| formula | space group | system | experiment | theory | result |
|---|---|---|---|---|---|
| alpha-BeSO4(100) surface | - | atoms: as cut | - | band alignment in G0W0 (on r2SCAN's bands) | IP (G0W0) 11.76 eV; EA (G0W0) 0.58 eV |
| Li-Sc-Ru compound Li9Sc26Ru18 | No. 8 | - | - | MS2 | theoretical density 5.16 g/cm³; D(E_F) 0.55 per eV per atom |
| InSe3 (indium selenide) | No. 1 | neutral indium vacancy (VIn) | - | r2SCAN | change in net magnetic moment per vacancy 1 μ_B |
| θ-Al2O3 | No. 12 | - | volume = 9.37 Å³/atom (diffraction) | PBEsol | mean atomic volume 9.4 Å³ per atom |